DFT results

formula  symmetry  case  theory  remark  result  experiment
Al1 B1 N2  P3m1, #156  biaxially strained by +2% in the (0001) plane  GW (G0W0 from PBE)  -  calculated band gap E_g 5.8 eV  -
Hf1 O9 Pb3 Ti2  P4/mmm, #123  -  GGA-PBEsol  -  hole effective mass m_h* harmonically averaged over directions 0.413 m0  -
SnBiSbTe4  R3m  -  r²SCAN+rVV10  -  calculated band gap E_g 0.0 eV  -
Cd1 Te1  -  -  DFT-LDA  -  volume per atom 33 Å³ per atom  volume = 34.01 Å³/atom (diffraction)
SnSi6C7  R3m  +6.75% shear strain between [0001] and [1-100]  DFT-LDA  -  calculated minimum direct band gap 2.144 eV  -
K3 Nb1 O8  I-42m, #121  -  GGA-PBE  without LO-TO splitting  highest phonon wavenumber at q = 0 (without LO–TO splitting) 883 cm-1  highest zone-centre phonon = 840 cm⁻¹ (powder, room-temperature Raman)
Ag3 Ca1 Co2  P6/mmm, #191  -  GGA-PBE  -  cell length a 9.216 angstrom; lattice constant c 4.502 angstrom  -
Al3 Pd3 Sc2  P-4m2, #115  +2.25% (001) biaxial strain, out-of-plane dimension fixed  GGA-PBEsol  -  density of electronic states g(E) within roughly 0.2 eV on either side of the Fermi level 0.770 states/eV per atom; strain energy per atom 13.08 meV per atom; average in-plane stress (tensile positive) 5.401 GPa  -
Ge1 Hf2 Nb1 O8  C2/m, #12  -  GGA-PBEsol  -  volume per atom 10 Å³ per atom  -
Sc2InAlO6  R3  -  MACE-MPA-0+D3(BJ) (machine-learned potential)  -  incompressibility 183 GPa  -
Al3 Cu1  Pm-3m, #221  -  PET-MAD-S 1.6 (machine-learned potential)  -  polycrystalline P-wave velocity 6.179 km/s; transverse elastic wave velocity in the polycrystal 3.254 km/s; θ_D from the mean sound velocity 444.1 K  -
Sc4SiOCl4  -  sheet  GGA-PBE  -  density of electronic states g(E) within roughly 0.2 eV on either side of the Fermi level 0.305 states/eV per atom  -